We ran r2SCAN on VMnN<sub>2</sub>Br<sub>2</sub> in P-6m2 (biaxial ε<sub>∥</sub> = +0.75%, (0001) plane) and found that its density of states within about 0.2 eV of the Fermi level is 0.370 states/eV per atom, its spin polarisation near the Fermi level is 73.38 % and its largest spin moment on one atom is 4.388 μB.
We ran PET-MAD-S 1.6 (machine-learned potential) on AgCu2Al in R-3m (remark: without LO-TO splitting) and found that its top optical phonon is 298 cm-1.
When Ga<sub>2</sub>Ag<sub>3</sub>Au<sub>3</sub> in P-6m2 (fixed Au<sub>3</sub>Ag<sub>3</sub>Sn<sub>2</sub> cell) is calculated with LDA, the density of states within about 0.2 eV of the Fermi level is 0.412 states/eV per atom.
When ordered ZnS<sub>0.8</sub>Se<sub>0.2</sub> in R3m is calculated with PBE, the lattice constant a is 3.891 Å, the lattice constant c is 47.77 Å, the density is 4.249 g/cm³ and the mean distance to the nearest neighbour is 2.368 Å.
When Zn2SrSb2 (P-3m1) at ambient pressure is measured, the band gap is 0.27 eV (polycrystal, thermal gap from the Seebeck maximum). When Zn<sub>2</sub>SrSb<sub>2</sub> in P-3m1 (under 4 GPa pressure) is calculated with PBEsol, the computed band gap is 0.0 eV.
We ran PBE+U on V<sub>2</sub>Al<sub>2</sub>In<sub>2</sub>O<sub>9</sub> in Pbam and found that its net moment is 0.1 μB/atom.
We ran rev-vdW-DF2 on Pd<sub>2</sub>LiSb in Fm-3m and found that its bulk modulus is 104 GPa.
We ran LAK on Mo<sub>2</sub>TiS<sub>3</sub>Se<sub>3</sub> in P3m1 and found that its density of states within about 0.2 eV of the Fermi level is 0.120 states/eV per atom.
When Bi4AsO4Br in C2/m is calculated with PBE, the energy of formation is -0.9 eV/atom.
Experiment gives PdK2Cl4 (P4/mmm) a formation enthalpy of -1095 kJ/mol (298.15 K). When PdK<sub>2</sub>Cl<sub>4</sub> in P4/mmm is calculated with PET-MAD-S 1.6 (machine-learned potential), the energy of formation is -1.6 eV/atom.
In experiments on unstrained ZrBaO3 (cubic perovskite, Pm-3m), the highest zone-centre phonon is 516 cm⁻¹ (single crystal, infrared reflectivity with Kramers-Kronig analysis). We ran MACE-MPA-0 (machine-learned potential) on cubic perovskite ZrBaO<sub>3</sub> (+4.5% biaxial strain in (001), no Poisson relaxation) (remark: without LO-TO splitting) and found that its top optical phonon is 437 cm-1.
We ran PBE on AlGaO<sub>3</sub> in R3c (uniaxial strain ∥ [0001]: -3%) and found that its lowest optical phonon at the zone centre (negative if imaginary) is 186.1 cm⁻¹.